Simulation summary

tetragonal BaMn2Sb2 (101) surface (space group I4/mmm), 4.2 Å film by GGA-PBE (remark: not the ground state) -> E_vac − E_F 3.80 eV
Au3In, (100) film, about 7 Å thick, with Cd for the outermost Au by DFT-LDA -> E_vac − E_F 4.42 eV
AgCuAl2, thin (110)-oriented layer, about 8 Å thick, with Au for the outermost Ag by GGA-PBEsol -> E_vac − E_F 4.61 eV
monoclinic HfTiGe2Si2 (100) surface (space group C2), 8.7 Å film by GGA-PBE -> E_vac − E_F 4.05 eV
hexagonal graphite (carbon), nanosheet, 2 layers by DFT-LDA -> E_vac − E_F 4.52 eV [observed: C (P63/mmc): work function 4.8 eV (film, 7 layers, Kelvin probe force microscopy in ultra-high vacuum)]
tetragonal TiAgAl2 (110) surface (space group P4/mmm), 10.2 Å film by r²SCAN+D3(BJ)-ATM -> E_vac − E_F 4.37 eV
hexagonal lutetium (Lu) (space group P63/mmc), (11-20) slab, 10.4 Å film by WC -> E_vac − E_F 2.43 eV [observed: Lu (P63/mmc): work function 3.3 eV (experimental value quoted from Michaelson's 1977 compilation)]
MoPt2-type VPt2 (001) surface (space group Immm), 8.4 Å film by r2SCAN meta-GGA -> E_vac − E_F 5.20 eV
Zr3WRu2Si3 (space group Amm2), (010) surface, 5.9 Å film by GGA-PBE -> E_vac − E_F 3.91 eV
monoclinic W2Mo3 (100) surface (space group C2/m), 19.2 Å film by GGA-PBE -> E_vac − E_F 4.16 eV
Na4IrO4 (space group I4/m), (001) surface, 7.1 Å film by GGA-PBE (remark: doubtful) -> E_vac − E_F 3.21 eV
CaAl2Si2, thin (11-20)-oriented layer, about 8 Å thick, with Y for the outermost Ca by GGA-PBE -> E_vac − E_F 3.92 eV
tetragonal Fe2CoNi (110) surface (space group P4/mmm), 8.1 Å film by GGA-PBEsol -> E_vac − E_F 4.87 eV
CoNi3 (space group P63/mmc), (0001) surface, 4.0 Å film by GGA-PBEsol -> E_vac − E_F 5.20 eV
hexagonal HfZr (11-20) surface (space group P-6m2), 9.7 Å film by GGA-PBE -> E_vac − E_F 3.14 eV
orthorhombic molybdenum diphosphide (MoP2) (space group Cmc21), (010) slab, 16.7 Å film by GGA-PBE -> E_vac − E_F 4.92 eV
Nb2Mo3, thin (100)-oriented layer, about 13 Å thick ({211} on the underlying cubic axes), with W for the outermost Mo by GGA-PBE -> E_vac − E_F 4.20 eV
orthorhombic tungsten diphosphide (WP2) (space group Cmc21), (010) slab, 11.1 Å film by PW91 -> E_vac − E_F 5.00 eV
orthorhombic TiVGe2Si2 (110) surface (space group F222), 8.4 Å film by GGA-PBEsol -> E_vac − E_F 4.17 eV
tetragonal SrPdCdGa2 (110) surface (space group P4/nmm), 4.4 Å film by GGA-PBEsol -> E_vac − E_F 3.14 eV
monoclinic NbMoS4 (space group C2/m), nanosheet, 2 layers by PBE+D3(BJ) -> E_vac − E_F 6.02 eV
hexagonal SrLa (11-20) surface (space group P-6m2), 7.7 Å film by GGA-PBE -> E_vac − E_F 2.64 eV
tetragonal RuCuAl4 (100) surface (space group I422), 12.0 Å film by DFT-LDA -> E_vac − E_F 4.13 eV
ditantalum silicide (Ta2Si), thin (101)-oriented layer, about 10 Å thick by r2SCAN meta-GGA -> E_vac − E_F 3.96 eV
tetragonal BaCu2PAs (100) surface (space group I4mm), 4.1 Å film by DFT-LDA -> E_vac − E_F 4.76 eV
Ni, (0001) film, about 8 Å thick, with Pd for the outermost Ni by DFT-LDA -> E_vac − E_F 5.54 eV
tetragonal cupric oxide (CuO) (space group P42/mmc), (101) slab, 7.7 Å film by GGA-PBE -> E_vac − E_F 5.39 eV [observed: CuO (C2/c): work function 5.34 eV (photoelectric threshold of semiconductor, surface possibly not fully clean)]
CaCO, thin (100)-oriented layer, about 9 Å thick by DFT-LDA -> E_vac − E_F 2.44 eV
orthorhombic IrCuAl2 (110) surface (space group Cmme), 8.7 Å film by PBE+rVV10L -> E_vac − E_F 4.79 eV
cubic Rb2OsBr6 (111) surface (space group Fm-3m), 6.0 Å film by WC -> E_vac − E_F 4.82 eV
YScN2, thin (100)-oriented layer, about 8 Å thick ({110} on the underlying cubic axes), with La for the outermost Y by r²SCAN+rVV10 -> E_vac − E_F 2.42 eV
Cu2NiSn (space group Ama2), (100) surface, 8.6 Å film by GGA-PBE -> E_vac − E_F 4.56 eV